| compound | symmetry | system | lab value | functional | remark | result |
|---|---|---|---|---|---|---|
| GeSi₂ | Imm2 | +0.8% (001) biaxial strain | - | DFT (PBEsol) | without LO-TO splitting | highest-frequency Γ mode without LO–TO splitting 474 cm⁻¹ |
| fluorite ThO₂ | - | - | band gap 5.75 eV | PBE0 | - | calculated minimum direct band gap 7.058 eV |
| Bi2Sb2STe5 | C2/m | - | - | PBE+D3(BJ) | - | unit cell dimension a 20.06 Å; unit-cell edge length b 4.263 Å; cell length c 7.368 Å; theoretical density 7.065 g/cc; average nearest-neighbour interatomic distance 3.011 Å; interaxial angle β in the conventional cell 96.66 degrees |
| Ti | Im3̄m | - | volume 17.68 Å³/atom (298 K, diffraction) | optB88-vdW | - | cell volume per atom 17.0 Å3/atom |
| YV₈Fe₄ | Fmmm | - | - | DFT (PBE) | - | unit cell dimension a 4.881 Å; unit-cell edge length b 12.10 Å; cell length c 12.15 Å |
| Ca₂LaFeO₆ | R3̄ | - | - | DFT (PBE) | - | cell volume per atom 13.5 Å3/atom |
| AlB₂As₃ | P3m1 | +0.8% (0001) biaxial strain | - | rVV10 | - | unit cell dimension a 3.437 Å; cell length c 21.24 Å; theoretical density 4.180 g/cc; average nearest-neighbour interatomic distance 2.224 Å; shortest Al–neighbor distance in the first coordination shell 2.537 Å; longest Al–X distance (X = first-shell neighbor) 2.696 Å |
| rutile GeO2 | P42/mnm | - | band gap 4.68 eV (rutile) | DFT (LDA) | - | calculated bandgap 1.66 eV |
| Pb₃Mn₂Si₄O₁₄ | P321 | - | - | PBE+U | - | net spin moment 0.35 μB per atom |
| L12 Cu₃Ag | Pm3̄m | -2% (001) biaxial strain | - | AM05 | - | cell volume per atom 12.5 Å3/atom |
| Ni₆Ga₆Sb | Immm | - | - | DFT (PBE) | - | cell volume per atom 14.0 Å3/atom |
| C54 TiSi₂ | Fddd | (001) plane strained biaxially by +1.5%, remaining dimensions unchanged | - | DFT (PBE) | - | N(E) within ~0.2 eV of E_F 0.375 states/eV per atom; strain-induced change in total energy 5.657 meV atom⁻¹; avg. in-plane stress (+ = tension) 4.706 GPa |